When Ge2Si (space group C2/m, monoclinic) is calculated with PBEsol, the formation enthalpy is 0.0 eV atom⁻¹.
When In3Sc2YN6 (space group C2/m, monoclinic) is calculated with PBE (remark: doubtful: it includes the strain energy of another functional's geometry), the formation enthalpy is -0.8 eV atom⁻¹.
We ran PBEsol on AlGa2InSbAs3 (space group Cm, monoclinic) (remark: doubtful: it includes the strain energy of another functional's geometry) and found that its formation enthalpy is -0.2 eV atom⁻¹.
When CaBa (space group Pm-3m, cubic) is calculated with PBEsol, the formation enthalpy is 0.0 eV atom⁻¹.
We ran PBE on SnTiHf4SiGeO16 (space group Pmmm, orthorhombic) and found that its formation enthalpy is -2.7 eV atom⁻¹.
We ran PBEsol on W2Ga5 (space group P4/mbm) and found that its formation enthalpy is 0.0 eV atom⁻¹.
When AuCu3-type Pb3La is calculated with r2SCAN (remark: doubtful: it includes the strain energy of another functional's geometry), the formation enthalpy is -0.6 eV atom⁻¹. When it is measured, the formation enthalpy is -229.3 kJ/mol, or -0.5941 eV/atom (300 K, direct isoperibol calorimetry).
We ran SevenNet-0 (machine-learned potential) on CdMgSTe (space group R3m, rhombohedral) and found that its formation enthalpy is -0.8 eV atom⁻¹.
When Sn3Ge (space group P3m1, trigonal) is calculated with PBE+D3(BJ), the formation enthalpy is 0.1 eV atom⁻¹.
When NbTaC2 (space group P4/mmm, tetragonal) is calculated with PBEsol, the formation enthalpy is -0.7 eV atom⁻¹.
We ran PET-MAD-S 1.6 (machine-learned potential) on SnCdAg2 (space group P21/m, monoclinic) and found that its formation enthalpy is 0.0 eV atom⁻¹.
We ran PET-OMat-S (machine-learned potential) on AlBNP (space group Cm) and found that its formation enthalpy is -0.4 eV atom⁻¹.